Computed values

Formula, Symmetry, Case, Theory, Result, experiment
LaPaTiN₃, Imm2, -, r2SCAN, atomic volume 15 Å^3/atom, -
BiZnO₂Cl, P4mm, -, r2SCAN, shear modulus 25 GPa; Young's modulus (Y) 67 GPa, -
Ca2PCl, Fd-3m, -, HSE06, ΔEf -1.8 eV atom⁻¹, -
LiAlSn₂F₁₂, P3̄1c, -, r2SCAN, density 4.21 g/cm3; energy above the lowest-energy combination of other phases 12 meV per atom; atomisation energy per atom 4.42 eV atom⁻¹, -
K₂ZnTe₂, Ibam, -, r²SCAN+rVV10, bulk modulus 21 GPa, -
(111) Fe₃Ni surface, Cmmm, -, r2SCAN, E_vac − EF 4.5 eV, -
TiMnSi, Pnma, -, r2SCAN, bulk modulus 130 GPa, -
Ca₆FeCrN₆, P6̄, -, r2SCAN, calculated smallest direct gap 0.25 eV, -
CsLi₃MgTe₃, Cmme, -, G0W0 with spin-orbit coupling, calculated band gap 3.6 eV, -
NiHfS₂, P3m1, H interstitial defect (Hᵢ), "r²SCAN, against HSE06's band edges", defect formation energy of interstitial hydrogen in the +1 charge state for EF at the top of the valence band 2.06 eV, -
(001) CaLaSi₂ surface, Pmmn, -, r2SCAN, γ_surf 0.6 J m⁻², -
BaY2Sc29S32, P4/mmm, -, r2SCAN, density 3.74 g/cm3; energy above the lowest-energy combination of other phases 54 meV per atom; atomisation energy per atom 5.55 eV atom⁻¹; density of states at the Fermi level 0.51 per eV per atom, -
Na₃OF, Pnma, -, r2SCAN, calculated band gap 2.4 eV, -
beryllium telluride, P6₃mc, -, r²SCAN+rVV10, density 5.07 g/cm3; energy above the lowest-energy combination of other phases -459 meV per atom; atomisation energy per atom 3.65 eV atom⁻¹, "BeTe (F-43m): cohesive energy = 661 kJ/mol (heats of formation); BeTe (zincblende, F-43m): density = 5.09 g/cm³ (calculated density)"
NaNi2AlO6, Pmm2, -, r²SCAN+U+rVV10, ΔEf -1.6 eV atom⁻¹, -
(311) Ba₂CdSeO₆ surface, Fm3̄m, -, r2SCAN, γ_surf 0.8 J m⁻², -
GaSCl, R3m, -, r²SCAN+rVV10, density 3.27 g/cm3; energy above the lowest-energy combination of other phases -30 meV per atom; atomisation energy per atom 3.56 eV atom⁻¹, -
ordered Hf₀.₅Zr₀.₅C, I4₁/amd, -, r2SCAN, density 9.54 g/cm3; energy above the lowest-energy combination of other phases 4 meV per atom; atomisation energy per atom 7.86 eV atom⁻¹; density of states at the Fermi level 0.12 per eV per atom, -
Cu₂Si₂O₅, P2/c, -, HSE06, ΔEf -2.1 eV atom⁻¹, -
ordered Ba₀.₅Sr₀.₅O, R3̄m, -, QSGW with the vertex, "bandgap Eg (QSGW + vertex) 5.55 eV; minimum vertical gap Eg,dir at the vertex-corrected QSGW level 5.55 eV", -
Cu₂SiS₃, Imm2, -, r2SCAN, bulk modulus 89 GPa, -
La3Mg3Ni2Ga, P-62m, "(11-20) surface, no spin", PBEsol, γ_surf 1.0 J m⁻², -
(31̄2̄4) NaPb₁₂MoS₁₄ surface, R3̄, -, r²SCAN+rVV10, γ_surf 0.4 J m⁻², -
Ag₂S₃, Fdd2, Cl substituting for S (ClS), "the study of a defect (r²SCAN+rVV10, against HSE06's band edges)", ΔHf of the defect at EF = E_VBM + Eg/2 in its most favorable growth limit -0.51 eV, -
RbHfZr₄O₂N₄, P6̄m2, -, r2SCAN, atomic volume 13 Å^3/atom, -
W₂MoS₆, Cmcm, -, r2SCAN, electronic dielectric permittivity εel (r2SCAN meta-GGA) 10.91, -
TiWMo6Co8Si8, Pm, -, r2SCAN, net spin moment 0.0 μ_B/atom, -
(011̄4) Li₄SrSi₂S₂ surface, P3̄m1, -, r2SCAN, γ_surf 0.7 J m⁻², -
Zn₃Sn₂Ge₅P₆, I4̄3m, -, HSE06, calculated band gap 1.4 eV, -
SrCu₂SiS₄, P3₁21, -, HSE06, calculated smallest direct gap 3.29 eV; bandgap calculated with spin–orbit coupling (SOC) 3.28 eV, "band gap = 3.04 eV (powder, 295 K, diffuse reflectance)"
VCo₂Ru, Cmcm, -, r2SCAN, density 9.49 g/cm3; energy above the lowest-energy combination of other phases 98 meV per atom; atomisation energy per atom 5.17 eV atom⁻¹; density of states at the Fermi level 0.74 per eV per atom, -
Mo2Te3Se, Pm, -, r²SCAN+rVV10, atomic volume 25 Å^3/atom, -